First-principles data

hexagonal YTiB₄ (P6/mmm), same cell size and shape as YZrB₄; DFT-HSE06; DOS within ~0.2 eV of E_F 0.219 states/eV per atom
monoclinic Sb₃GaP₄ (Pm); DFT-PBEsol; DOS within ~0.2 eV of E_F 0.278 states/eV per atom
tetragonal Nb₂Rh (I4/mcm); DFT-PBEsol; DOS within ~0.2 eV of E_F 0.806 states/eV per atom; isotropic shear modulus μ (Hill approximation) 66.85 GPa; E_Hill 182.0 GPa; C11 315.6 GPa; C12 180.5 GPa; C13 151.3 GPa
rhombohedral ordered Ga₀.₄Al₀.₆ (R3̄m); DFT-r2SCAN; DOS within ~0.2 eV of E_F 0.386 states/eV per atom; free-carrier plasma energy averaged over all directions 11.91 eV; in-plane Drude plasma frequency 11.91 eV; intraband plasma energy for polarisation parallel to the c axis 11.93 eV; (ρλ)_avg over directions 5.427 10⁻¹⁶ Ω m²; resistivity–mean free path product in the basal plane 5.366 10⁻¹⁶ Ω m²
tetragonal ZrAuSn₂ (P4/mmm); TPSS; DOS within ~0.2 eV of E_F 0.495 states/eV per atom; average electron speed at the Fermi level 5.552 10⁵ m/s
tetragonal Y₂SiTe (I4₁/amd), same cell size and shape as Y₂SiSe; DFT-r2SCAN; DOS within ~0.2 eV of E_F 0.157 states/eV per atom
TiRh4 (I4/mmm); DFT-r2SCAN; DOS within ~0.2 eV of E_F 1.161 states/eV per atom
YRu2Zn2C (P4/mmm); DFT-r2SCAN; DOS within ~0.2 eV of E_F 0.427 states/eV per atom; free-carrier plasma energy averaged over all directions 4.166 eV; in-plane Drude plasma frequency 4.362 eV; intraband plasma energy for polarisation parallel to the c axis 3.744 eV; (ρλ)_avg over directions 14.96 10⁻¹⁶ Ω m²; resistivity–mean free path product in the basal plane 13.20 10⁻¹⁶ Ω m²
hexagonal VCoGe (P6₃/mmc); rSCAN (remark: doubtful: the average over energy may be far from the value at the Fermi level itself, and can even change the other way); DOS within ~0.2 eV of E_F 0.988 states/eV per atom
tetragonal AgZnGa₆ (P4/mmm), same cell size and shape as MgZnGa₆; DFT-HSE06; DOS within ~0.2 eV of E_F 0.312 states/eV per atom
tetragonal TiZr₂Si₂ (P4/mbm); r2SCAN+rVV10; DOS within ~0.2 eV of E_F 0.913 states/eV per atom
trigonal ordered CuS₀.₂₅Se₀.₂₅Te₀.₅ (P3m1); DFT-PBEsol; DOS within ~0.2 eV of E_F 0.693 states/eV per atom; isotropic shear modulus μ (Hill approximation) 11.14 GPa; E_Hill 31.82 GPa; C11 81.20 GPa; C12 65.72 GPa; C13 66.15 GPa
monoclinic GeSn₄C (Cm), P = 1.5 GPa; DFT-PBEsol; DOS within ~0.2 eV of E_F 0.141 states/eV per atom
tetragonal MoFe₃Si₂ (P4/mmm), uniaxial strain ∥ [001]: +1.6%; HISS; DOS within ~0.2 eV of E_F 0.251 states/eV per atom
tetragonal MgLa₂Y (P4mm), -1.6% (001) biaxial strain; DFT (LDA); DOS within ~0.2 eV of E_F 1.218 states/eV per atom; average electron speed at the Fermi level 2.843 10⁵ m/s; strain energy 1.598 meV atom⁻¹; mean in-plane stress (negative in compression) -0.508 GPa
orthorhombic BaBiS₃ (Imma); DFT-r2SCAN; DOS within ~0.2 eV of E_F 0.489 states/eV per atom
LaAgZn2 (R3m); rSCAN; DOS within ~0.2 eV of E_F 0.818 states/eV per atom; average electron speed at the Fermi level 3.776 10⁵ m/s
Y2GaAl (Fm-3m); DFT-r2SCAN; DOS within ~0.2 eV of E_F 0.388 states/eV per atom; average electron speed at the Fermi level 5.072 10⁵ m/s
tetragonal Sr₂CaInN₃ (P4/mmm); BEEF-vdW; DOS within ~0.2 eV of E_F 0.270 states/eV per atom
tetragonal ZrAgZnIn (P4mm); HISS; DOS within ~0.2 eV of E_F 0.348 states/eV per atom; average electron speed at the Fermi level 7.051 10⁵ m/s
fcc iridium, +1.6% (111) biaxial strain; DFT (LDA); DOS within ~0.2 eV of E_F 0.979 states/eV per atom; average electron speed at the Fermi level 7.476 10⁵ m/s; free-carrier plasma energy averaged over all directions 10.42 eV; in-plane Drude plasma frequency 10.43 eV; intraband plasma energy for polarisation parallel to the c axis 10.39 eV; (ρλ)_avg over directions 3.748 10⁻¹⁶ Ω m² [experiment: Ir (Fm-3m): product of resistivity and mean free path 3.8 10⁻¹⁶ Ω m² (film, 295 K, by Fuchs' model, Fuchs-Sondheimer fit of resistivity against thickness)]
CaGe2Zn2 (I4/mmm), on the lattice of CaCu2Zn2; HSE12; DOS within ~0.2 eV of E_F 0.196 states/eV per atom
tetragonal RuNiCu (P4mm), same cell size and shape as CoNiCu; HISS; DOS within ~0.2 eV of E_F 0.619 states/eV per atom
orthorhombic Nb₅Mo₃ (Cmmm); DFT-r2SCAN; DOS within ~0.2 eV of E_F 0.811 states/eV per atom